tetragonal InSb5Al2N8 (I-4m2) was studied in PET-OMat-S (machine-learned potential), where its atomic volume equals 16 Å3/atom.

rhombohedral Cd2AsBr (R-3m) (on the lattice of Cd2AsI) was studied in DFT-PBE, where its density of states within about 0.2 eV of the Fermi energy equals 0.228 states/eV per atom and its average vF equals 5.496 10⁵ m/s.

Within DFT-PBE, NaRb3H4 (Pmmm) is found to have an electron effective mass of 0.49 m₀.

trigonal YLa3O6 (P3m1) was studied in HSE06@PBE, where its theoretical lowest direct band-gap energy E_dir equals 5.933 eV.

Within DFT (LDA), NbCo2Al (P4/mmm) is found to have a heat of formation of -0.4 eV per atom.

rhombohedral SnHgN2 (R3m) (+1.2% uniaxial strain along [11-20]) was studied in DFT-PBEsol, where its atomic volume equals 16 Å3/atom.

Cd5HgS6 (Cm) (+1.5% biaxial strain in the (001) plane, other dimensions held) was studied in Stillinger-Weber (force field), where its strain energy equals 5.201 meV/atom and its average in-plane stress (tensile positive) equals 2.179 GPa.

MgZn3O4 (R3m) was studied in DFT-PBEsol, where its lowest zone-center optical phonon frequency (negative if imaginary) equals 69.06 cm^-1.

1T-germanium diselenide (on the lattice of SnSe2) was studied in rev-vdW-DF2, where its lowest zone-center optical phonon frequency (negative if imaginary) equals 101.3 cm^-1.

orthorhombic Ti2SrPbO6 (Amm2) was studied in DFT-PBE (remark: doubtful), where its electron effective mass equals 1.02 m₀.

monoclinic Ni2CoIrSi4 (Pm) (-1.2% biaxial strain in the (001) plane) was studied in DFT-PBEsol, where its density of states within about 0.2 eV of the Fermi energy equals 0.344 states/eV per atom, its strain energy equals 3.794 meV/atom and its average in-plane stress (tensile positive) equals -4.025 GPa.

hexagonal tungsten trioxide (P6/mmm) was studied in PET-OMAD-S (machine-learned potential), where its VRH shear modulus G equals 111.2 GPa, its modulus of elasticity (Hill average) equals 275.7 GPa and its relative energy vs. the Pm-3m polymorph equals 3.35 meV/atom.

Mn3Ir2Al3 (P-6m2) was studied in DFT-PBE, where its atomic volume equals 15 Å3/atom.

Ba2PbZrO6 (P4/mmm) was studied in hybrid DFT (HSE06), where its theoretical energy gap equals 2.8 eV.

Within DFT-PBE, tetragonal CuPbH4 (P4/mmm) (on the lattice of PbCdH4) is found to have a density of states within about 0.2 eV of the Fermi energy of 0.322 states/eV per atom.

Within rev-vdW-DF2, monoclinic Pd2Se3S (P2_1) (-0.5% uniaxial strain along [010]) (remark: doubtful) is found to have a density of states within about 0.4 eV of the Fermi energy of 0.204 states/eV per atom.

tetragonal AlTaO4 (aluminum tantalate) (I-4m2) (on the lattice of ScTaO4) was studied in MACE-MPA-0 (machine-learned potential), where its lowest zone-center optical phonon frequency (negative if imaginary) equals 103.1 cm^-1.

Within DFT-PBE, TiW3 (P2/m) (+0.75% uniaxial strain along [001]) is found to have a density of states within about 0.2 eV of the Fermi energy of 0.865 states/eV per atom, a strain energy of 0.741 meV/atom and a stress along the uniaxial loading direction (positive for tension) of 1.756 GPa.

tetragonal NbZrSrKO6 (P4/nmm) was studied in mBJ, where its theoretical lowest direct band-gap energy E_dir equals 1.823 eV.

tetragonal In5P3Bi2 (I-4m2) (on the lattice of In5P3Sb2) was studied in DFT (r2SCAN), where its C44 equals 25.76 GPa, its Poisson's ratio from the Hill-averaged bulk and shear moduli equals 0.335, its speed of sound (longitudinal, polycrystalline) equals 3.856 km/s, its transverse sound velocity vt of the polycrystalline aggregate equals 1.923 km/s and its Debye temperature derived from elastic moduli equals 208.4 K.

Within DFT-PBEsol, monoclinic SiMo4Ge7 (Pm) (+0.5% biaxial strain in the (001) plane) is found to have a maximum first-shell bond length around silicon of 2.665 angstrom and a perpendicular strain ε⊥ along the (001) normal of -0.258 %.

A 2D sheet of In2TeSe was studied in PW91 (remark: without LO-TO splitting), where its maximum zone-center phonon frequency (no LO-TO splitting) equals 210 cm^-1.

trigonal CSi3 (P3m1) (-2.4% uniaxial strain along [0001]) was studied in DFT-PBEsol (remark: doubtful), where its strain energy equals 5.647 meV/atom.

Within GFN1-xTB (tight binding), rhombohedral GaInN2 (R-3m) (at 8 GPa) (remark: without LO-TO splitting) is found to have a maximum zone-center phonon frequency (no LO-TO splitting) of 389 cm^-1.

monoclinic InAuI4 (C2/m) (at 1 GPa) was studied in PBE+D3(BJ) (remark: doubtful: the gap is so narrow that the bands may be crossed or inverted), where its theoretical lowest direct band-gap energy E_dir equals 0.304 eV.

Within DFT-PBE, MgCdZn4O6 (Cm) (-0.8% uniaxial strain along [010]) is found to have a hole effective mass (harmonic mean over directions) of 0.496 m₀, a strain energy of 0.250 meV/atom and a stress along the uniaxial loading direction (positive for tension) of -0.884 GPa.

Within PBE0@PBE, tetragonal HfSe2 (hafnium diselenide) (I-42d) is found to have a theoretical lowest direct band-gap energy E_dir of 3.963 eV. Experimentally, HfSe2 (1T, P-3m1) has a smallest direct gap of 2.02 eV (reflectivity).

tetragonal MgO (magnesium oxide) (P4_2/mnm) (+2% uniaxial strain along [001], other dimensions held) was studied in PBE0@PBE, where its theoretical lowest direct band-gap energy E_dir equals 5.680 eV. Experiment gives unstrained MgO (magnesia, Fm-3m) a band gap of 7.8 eV.

tetragonal MgNb2O6 (magnesium niobate) (P4_2/mnm) was studied in DFT-PBEsol, where its a equals 4.723 angstrom, its c-axis length equals 9.150 angstrom, its ρ equals 4.981 g/cc, its mean nearest-neighbour distance equals 1.986 angstrom, its shortest Nb–X distance (X in the first shell) equals 1.970 angstrom and its maximum first-shell bond length around niobium equals 1.990 angstrom. Experimentally, MgNb2O6 (magnocolumbite, Pbcn) has a density of 4.99 g/cm³.

orthorhombic BaZnF4 (barium zinc fluoride) (Cmc2_1) (-0.5% uniaxial strain along [100]) was studied in DFT-PBEsol, where its atomic volume equals 15 Å3/atom. When unstrained BaZnF4 (Cmc21) is measured, the volume is 14.79 Å³/atom (10 K, diffraction).

Within DFT-PBE, In2AlGaO6 (R3) (+1.2% biaxial strain in the (0001) plane) is found to have a strain energy of 3.534 meV/atom and an average in-plane stress (tensile positive) of 4.395 GPa.

cubic ScPb2TaO6 (Fm-3m) was studied in DFT-PBEsol, where its theoretical energy gap equals 2.5 eV.